Compound, Space group, System, Method, Remark, Result, expt.
In₄Te₂SeS, Cm, "two-dimensional structure, layer number N = 1", r²SCAN+D3(BJ), doubtful, ionization potential 5.50 eV, -
VNbO₄, P4̄2₁m, "Hᵢ⁰ defect, 24-site supercell", PBEsol, -, N(E) within ~0.4 eV of E_F 0.393 states/eV per atom; spin polarisation of the electronic states near the Fermi level 59.16 %; total spin moment per cell 8.949 μ_B; largest local spin magnetic moment μ_spin 1.792 μ_B, -
Cu, -, "Hᵢ⁰ defect, pure-element reservoirs, 27-atom supercell", PBEsol, -, energy of formation 0.32 eV, -
Sb₄Se₃Te₃, C2/m, -, PBEsol, -, unit-cell parameter a 20.03 Å; b 4.139 Å; c 7.120 Å; crystal density 6.258 g/cc; nearest-neighbor distance averaged over all atoms 2.871 Å; lattice angle β of the conventional cell 95.67 °, -
cubic Rb₂Te, -, "P_Te defect, site fraction 1/8", PW91, doubtful: it includes the strain energy of another functional's geometry, substitution energy E_sub 3.12 eV, -
WMoS₄, P3̄m1, "Bi_Mo defect, site fraction 1/8", PBE+D3(BJ), -, substitution energy E_sub 6.64 eV, -
MoReS₂Te₂(110) slab, Imm2, film 15.3 angstroms in thickness, rev-vdW-DF2, doubtful: it includes the strain energy of another functional's geometry, surface energy γ 0.68 J/m², -
GaBPAs, P3m1, "neutral Ga interstitial, 36-atom cell, from the pure elements", r2SCAN, -, energy of formation 2.47 eV, -
HfZrO₄(010) slab, Pmmn, film 3.6 angstroms in thickness, HSE06@PBE, -, ionization potential 7.41 eV, -
Ga₃As₂Sb(010) slab, Imm2, film 18.5 angstroms in thickness, SevenNet-0 (machine-learned potential), -, surface energy γ 0.56 J/m², -
MoNbSe₄, P6̄m2, "Vac_Se⁰ defect (next to 3 Mo), 24-site supercell", rev-vdW-DF2, -, average outward movement of the atoms coordinating the defect site -0.027 Å; maximum atomic displacement in the host lattice 0.040 Å, -
WMo₂S₆, Cm, "two-dimensional structure, layer number N = 1", HSE06, -, CBM depth below vacuum 4.03 eV, -
Ag₂In₃, P3̄m1, -, MACE-MPA-0 (machine-learned potential), -, V/N 23.8 Å³ per atom, -
corundum-type Rh₂O₃(0001) slab, -, film 7.0 angstroms in thickness, HSE06, -, calculated lowest direct bandgap 1.857 eV, "bulk Rh2O3 (III, Pbca): band gap 1.2 eV"
ZrSnTe₄, P3m1, "Vac_Zr⁰ defect, pure-element reservoirs, 24-atom supercell", PBE, doubtful: it includes the strain energy of another functional's geometry, energy of formation 3.89 eV, -
NaAuO2, C2/m, "(100) surface, 8.9 Å film", MACE-MPA-0 (machine-learned potential), -, surface energy γ 0.26 J/m², -
Bi2Te3, -, sheet, HSE06@PBE, -, CBM depth below vacuum 4.13 eV, -
rutile (TiO₂), -, "(100) facet, film 11.6 angstroms in thickness", LDA, -, ionization potential 7.94 eV, "TiO2 (P42/mnm): ionisation energy 7.36 eV (single crystal, (001) face, photoelectron spectroscopy)"
CoFe, -, "thin (001)-oriented layer, approx. thickness: 8 Å, orientation: {110} (parent cubic basis)", PBEsol, -, magnetic moment per atom 2.18 μB/atom, -
Hf2ZrSnO8, Immm, -, LAK, doubtful: it includes the strain energy of another functional's geometry, formation energy from the elements -3.40 eV atom⁻¹, -
SnPt2S3Se3, -, sheet, r2SCAN, doubtful, ionization potential 5.87 eV, -
Zn2Cd2TeSe2S, P2, -, PET-OMAD-S (machine-learned potential), -, G_H 19.84 GPa; Hill-averaged Young's modulus 53.14 GPa; largest normal-mode wavenumber at the simulation cell's Brillouin-zone center 263.0 1/cm; ΔH_mix relative to Zn₄TeSe₂S (P4̄2m) and Cd₄TeSe₂S (P4̄2m) 11.36 meV/atom; ν_VRH 0.339; isotropic aggregate V_P 3.866 km s⁻¹, -
TiMoP₂, Imm2, -, PBEsol, -, V/N 14.4 Å³ per atom, -
HfZrNb2O8, I-42m, -, PBEsol, -, formation energy from the elements -2.98 eV atom⁻¹, -